First-principles data

When TeSeO4 (space group Pca21) is calculated with r²SCAN+rVV10, the magnetic moment is 0.0 μB per atom.
We ran r²SCAN on BaGd₆Sc₇O₁₃F (space group R3, rhombohedral) (remark: the magnetic order is undecided) and found that its magnetic moment is 0.5 μB per atom.
We ran r²SCAN on Y₇Ga₁₆Sb (space group Cm, monoclinic) and found that its magnetic moment is 0.0 μB per atom.
When Rb2PtTe2 (space group Immm) is calculated with r²SCAN+rVV10, the magnetic moment is 0.0 μB per atom.
When SrPb2TeSe2 (space group P-3m1) is calculated with r²SCAN+rVV10, the magnetic moment is 0.0 μB per atom.
We ran PBE0 on Sr₁₆Hf₇WO₃₂ (space group P2/m, monoclinic) (remark: the magnetic order is undecided) and found that its magnetic moment is 0.0 μB per atom.
We ran r²SCAN on Zr₆MnBi₂ (space group P6̄2m, hexagonal) and found that its magnetic moment is 0.0 μB per atom.
When ZrNbC₂ (space group R3̄m, rhombohedral) is calculated with r²SCAN, the magnetic moment is 0.0 μB per atom.
We ran r²SCAN on Hf₂₆N₃₅ (space group C2/m, monoclinic) (remark: the magnetic order is undecided) and found that its magnetic moment is 0.0 μB per atom.
When CaIrSi (space group Pnma, orthorhombic) is calculated with PBEsol, the magnetic moment is 0.0 μB per atom.
We ran r²SCAN on NiCuH (space group P4/mmm) and found that its magnetic moment is 0.0 μB per atom.
When ScNbFeAl₃ (space group R3m, rhombohedral) is calculated with r²SCAN, the magnetic moment is 0.6 μB per atom.
When Mg₂ZnBN₃ (space group P6₃/mmc, hexagonal) is calculated with r²SCAN, the magnetic moment is 0.0 μB per atom.
We ran r²SCANh on Cu₁₂Cd₆Sb₂Si₅Te₁₁S₁₂ (space group P1, triclinic) and found that its magnetic moment is 0.0 μB per atom.
When Ti3Ni3Sb4 (space group I-43d) is calculated with r²SCAN, the magnetic moment is 0.0 μB per atom.
When B₉C₂N₉ (space group P6̄m2, hexagonal) is calculated with r²SCAN+rVV10, the magnetic moment is 0.0 μB per atom.
We ran r²SCAN+rVV10 on Sr₄SbTe₂Br (space group I4/mmm, tetragonal) and found that its magnetic moment is 0.0 μB per atom.
We ran r²SCANh on AlTaO4 (space group C2/m) and found that its magnetic moment is 0.0 μB per atom.
When Ba₃PdV₄(PO₄)₈ (space group P1, triclinic) is calculated with r²SCAN+U (remark: the magnetic order is undecided), the magnetic moment is 0.1 μB per atom.
We ran r²SCANh on Sr₁₆W₇PoO₄₀ (space group P1, triclinic) and found that its magnetic moment is 0.0 μB per atom.
We ran r²SCAN on Co₅Pt₄ (space group Cmcm, orthorhombic) and found that its magnetic moment is 1.3 μB per atom.
When ZrGeO3 (space group C2/c) is calculated with r²SCAN, the magnetic moment is 0.0 μB per atom.
When AcNbO4 (space group P21/c) is calculated with r²SCAN+rVV10, the magnetic moment is 0.0 μB per atom.
We ran r²SCAN on Ni₂TiSn (space group P4/mmm, tetragonal) and found that its magnetic moment is 0.0 μB per atom.
When Ca₁₄PbGe₁₇O₄₈ (space group P1, triclinic) is calculated with r²SCAN, the magnetic moment is 0.0 μB per atom.
We ran revTPSS on hexagonal Mn5Ge3 (space group P63/mcm) and found that its magnetic moment is 1.7 μB per atom. As measured, Mn5Ge3 (P63/mcm) has a net moment of 1.62 μB/atom (on a bulk sample).
We ran r²SCAN on Pd4AsS7 (space group P21) and found that its magnetic moment is 0.0 μB per atom.
When V₅B₆ (space group Cmmm, orthorhombic) is calculated with r²SCAN, the magnetic moment is 0.0 μB per atom.
We ran r²SCAN on HfZr₄N (space group C2/c, monoclinic) and found that its magnetic moment is 0.0 μB per atom.
When Cs₂SiAs₂ (space group Ibam, orthorhombic) is calculated with r²SCAN+rVV10, the magnetic moment is 0.0 μB per atom.
We ran r²SCAN on Ta₂NbC₃ (space group Cmcm, orthorhombic) and found that its magnetic moment is 0.0 μB per atom.
We ran r²SCAN+rVV10 on Li3Ba3YSc2O9 (space group C2221) and found that its magnetic moment is 0.0 μB per atom.